Cu (Fm-3m), pressurized to 7.5 GPa by PET-MAD-S 1.6 (machine-learned potential) → V/N 10.9 Å3/atom; vs experiment: Cu (Fm-3m) at ambient pressure: volume = 11.60 Å³/atom (diffraction)
Au1 Fe1 Te2 (Cm), under uniaxial strain of +4.5% in the [100] direction by PBEsol → V/N 27.1 Å3/atom